DFT results

Ga3BP4 (Amm2) by r2SCAN+D4 => calculated widest band gap in the vicinity of the Fermi level 1.111 eV, calculated ε(lowest unoccupied) − ε(highest occupied) 1.111 eV
As2 Ba6 Pt1 (#12), (010) facet, 4.6 Å slab by HSE06 hybrid DFT => EA 2.1 eV
β1-Ni3Si by DFT (PBEsol) => density of states N(E) averaged over approximately EF ± 0.4 eV 0.628 states/eV per atom
Cs2AgNbS4 (Fddd), (010) surface, 17.6 Å film by r2SCAN+D3(BJ)+SOC (remark: doubtful: it includes the strain energy of another functional's geometry) => surface energy per unit area 0.3 J/m2
Ni1 Pt1 (#141), (001) facet, 5.7 Å slab by CHGNet 0.3.0 (machine-learned potential) => surface energy per unit area 1.5 J/m2
Zr2VSe6 (C2/m) by vdW-DF2 => density of states N(E) averaged over approximately EF ± 0.4 eV 0.497 states/eV per atom, spin polarization near EF 69.08 %, max. atomic spin moment ms 1.270 Bohr magnetons
O1 Po1 Sr2 (#129), (100) facet, 9.6 Å slab by HSE06 hybrid DFT => calculated min. direct gap 1.906 eV
In4Al2N3P3 (Cm) by r2SCAN meta-GGA => a 6.422 Å, lattice constant b 11.13 Å, cell parameter along the c axis 6.163 Å
N1 Sr3 Zn1 (#221), neutral V_N center, 35-atom cell, μi = μi(pure element) by rev-vdW-DF2 (remark: doubtful: it includes the strain energy of another functional's geometry) => defect formation enthalpy ΔHf 1.4 eV
Ga3AlPSb3, (11-20) film, about 8 Å thick (on the ordered crystal's own axes), with As for the outermost Sb by HSE06 hybrid DFT => EA 3.8 eV
Ag1 Cu4 F8 (#12), neutral Ag_Cu center (site 1 of 2), 26-site supercell by r2SCAN meta-GGA => average outward displacement of the defect's nearest neighbors 0.283 Å, maximum displacement of a host atom from its unrelaxed position 0.456 Å
At2 Cd1 (#166), sheet, 1L by DFT-LDA => heat of formation -0.6 eV/atom
TiS3 (P21/m), Ge substituting for S (site 2 of 3), 1 in 24 by r2SCAN+D3(BJ) (remark: doubtful) => ΔE_sub 1.7 eV
In5 Ni1 Y3, (10-10) film, thickness t ≈ 13 Å (ordered-cell indices), Tl substitution at the outermost In sites by TASK => density of states N(E) averaged over approximately EF ± 0.2 eV 0.393 states/eV per atom
Cd2 S3 Zn1 (#31), (100) facet, 8.0 Å slab by DFT (PBEsol) => EA 4.2 eV
Ni1 Sc1 Sn1 (#216), (110) facet, 6.5 Å slab by DFT (PBEsol) => surface energy per unit area 1.5 J/m2
ordered Sr2NBr0.5I0.5 (#166), neutral V_Sr center (site 1 of 2), 32-atom cell, μi = μi(pure element) by DFT (PBEsol) => defect formation enthalpy ΔHf 4.6 eV
D022 TiAl3, Zr_Al center (site 1 of 2), 1 in every 27 substituted by DFT-LDA (remark: doubtful: it includes the strain energy of another functional's geometry) => ΔE_sub 0.5 eV
GaAl4P2Sb3 (Imm2), neutral Ga-on-Al antisite (next to 1 P and 3 Sb), 30-atom cell, from the pure elements by r2SCAN meta-GGA => defect formation enthalpy ΔHf 0.2 eV
Fe1 Sb3 Se4 Y8 (#166) by r2SCAN meta-GGA => volumetric mass density 5.706 g/cm^3, mean nearest-neighbor separation 2.884 Å, a 8.382 Å, cell parameter along the c axis 20.78 Å, mean nearest-neighbour (NN) distance of selenium for a coordination number of 6 3.008 Å
Mo8 Nb1 (#139), neutral Nb_Mo center (next to 8 Mo), 27-site supercell, μ_Nb at the Nb-rich limit by r2SCAN meta-GGA => defect formation enthalpy ΔHf -0.4 eV
Cu1 O3 Si1 (#51), Li_Si center, with 25% lithium by LDA+U (remark: not the ground state; doubtful: the moment doesn't fit the electron count, so bands are partly filled on this k-mesh) => total spin moment ms of the cell 3.166 Bohr magnetons, max. atomic spin moment ms 0.516 Bohr magnetons
moncheite (PtTe2), S_Te center, 1 in every 18 substituted by PBEsol+SOC => density of states N(E) averaged over approximately EF ± 0.4 eV 0.413 states/eV per atom
Cs2 Mo1 O2 S2 (#15), (001) facet, 4.4 Å slab by HSE06 hybrid DFT => calculated electronic band gap 3.6 eV
In1 Sb1 Te2 (#160), (11-20) facet, 8.6 Å slab by MGGAC => calculated electronic band gap 0.6 eV
Al2 Co1 Fe1 (#225), (110) facet, 6.0 Å slab by DFT (PBEsol) => density of states N(E) averaged over approximately EF ± 0.2 eV 1.203 states/eV per atom, spin polarization near EF -63.05 %, max. atomic spin moment ms 1.767 Bohr magnetons
Al2 Rh1 Ru2 Ta1 (#99), neutral V_Ru center (site 4 of 4), 48-site supercell by r2SCAN meta-GGA => density of states N(E) averaged over approximately EF ± 0.4 eV 0.493 states/eV per atom
La2RhPdGe4 (Amm2), (110) surface, 4.6 Å film by MACE-MPA-0 (machine-learned potential) => surface energy per unit area 1.0 J/m2
Fe13 Ge3 (#221) by WC => density of states N(E) averaged over approximately EF ± 0.4 eV 0.985 states/eV per atom, spin polarization near EF 4.66 %, max. atomic spin moment ms 2.366 Bohr magnetons
Ba3 Ir1 O6 (#12), (010) facet, 6.0 Å slab by HSE06 hybrid DFT (remark: not the ground state) => EA 2.4 eV
ordered In0.25Ga0.75P0.75Sb0.25 (#6), neutral V_Ga center (next to 4 P), 32-site supercell by r2SCAN meta-GGA => average outward displacement of the defect's nearest neighbors -0.063 Å, maximum displacement of a host atom from its unrelaxed position 0.228 Å
CrPS4 (C2/m) by r2SCAN meta-GGA => max. atomic spin moment ms 2.846 Bohr magnetons [expt.: ordered moment 2.8 μB (for Cr, give or take 0.1, at 3 K, by neutron diffraction, on a powder)]